crystal & symmetry & functional & refractive index & double refraction & measured \\
\hline
tetragonal ThC$_2$N$_4$ & P4/mmm, #123 & r²SCAN, of the electrons alone, at long wavelengths & 2.164 & 0.767 & - \\
monoclinic Pr$_4$O$_5$Se & Cm, #8 & r²SCAN, of the electrons alone, at long wavelengths & 2.183 & 0.025 & - \\
orthorhombic Zr$_2$MoO$_{12}$P$_2$ & Pbcn, #60 & r²SCAN, of the electrons alone, at long wavelengths & 1.763 & 0.053 & - \\
triclinic Lu$_4$Na$_7$Rb$_5$F$_{24}$ & P1, #1 & r²SCAN, of the electrons alone, at long wavelengths & 1.421 & 0.003 & - \\
monoclinic RbB$_3$O$_5$ & C2, #5 & r²SCAN, of the electrons alone, at long wavelengths & 1.578 & 0.074 & - \\
monoclinic Nb$_2$BiTbO$_8$ & P2, #3 & r²SCAN, of the electrons alone, at long wavelengths & 2.333 & 0.199 & - \\
triclinic ordered Ta$_{0.5}$Nb$_{1.5}$O$_5$ & P1, #1 & r²SCAN, of the electrons alone, at long wavelengths & 2.350 & 0.263 & - \\
chalcopyrite-type SnZnP$_2$ & - & r²SCAN, of the electrons alone, at long wavelengths & 3.250 & 0.004 & - \\
Ho2MgTiO6 & P21/m & r²SCAN, of the electrons alone, at long wavelengths & 2.128 & 0.049 & - \\
monoclinic BAsO$_3$ & P2$_1$, #4 & r²SCAN, of the electrons alone, at long wavelengths & 1.671 & 0.192 & - \\
trigonal Sn$_2$CaS$_3$ & P$\bar{3}$m1, #164 & r²SCAN, of the electrons alone, at long wavelengths & 3.240 & 0.297 & - \\
Rb2NaBiF6 & P21/c & r²SCAN, of the electrons alone, at long wavelengths & 1.499 & 0.004 & - \\
monoclinic Sb$_2$SeS$_2$ & P2$_1$/m, #11 & PBEsol, of the electrons alone, at long wavelengths & 4.049 & 0.698 & - \\
α-BiB3O6 & C2 & r²SCAN, of the electrons alone, at long wavelengths & 1.819 & 0.166 & refractive index = 1.7806 (at 589 nm, least principal value) \\
tuite (Ca$_3$P$_2$O$_8$) & - & r²SCAN, of the electrons alone, at long wavelengths & 1.742 & 0.021 & refractive index = 1.706 (at 589 nm, along c, immersion method); Ca3P2O8 (α, P21/c): size of the birefringence = 0.003 \\
monoclinic AlLi$_3$F$_6$ & C2, #5 & r²SCAN, of the electrons alone, at long wavelengths & 1.372 & 0.020 & AlLi3F6 (Pna21): refractive index = 1.3714 \\